First-principles data

We ran r²SCAN on B4AlP3As2 (Imm2) and found that its V/N is 14.1 Å^3/atom.

We ran r²SCAN on ZrWCoSi2 (I-4m2) (ε_biax = +3% in the (001) plane) and found that its magnetic moment per atom is 0.44 μB/atom.

When Ba4NiAsO8 (Cmmm) is calculated with r²SCAN, the magnetic moment per atom is 0.07 μB/atom.

We ran r²SCAN on Mg2Hg2S3Se (R3m) and found that its mass per unit volume is 5.145 g/cm³, its mean nearest-neighbour distance is 2.501 angstrom, its lattice parameter along the a axis is 4.155 angstrom, its unit cell dimension c is 40.46 angstrom and its mean distance between the mercury site and the 4 closest atoms is 2.575 angstrom.

When SrAuO2 (C2/m) (-0.5% uniaxial strain along [010]) is calculated with r²SCAN, the electron band mass is 0.54 m0.

We ran optB86b-vdW on MgCdCl2 (C2/m) and found that its formation energy is -1.42 eV/atom.

We ran HSE on 2H-WTe2 (P63/mmc) (external pressure of 4 GPa) and found that its calculated bandgap is 0.98 eV. In experiments on WTe2 (1T' monolayer, Pmn21), the band gap is 0.06 eV (monolayer, film, ARPES).

We ran r²SCAN on HfTi3Co2Au2 (Cm) and found that its V/N is 15.8 Å^3/atom.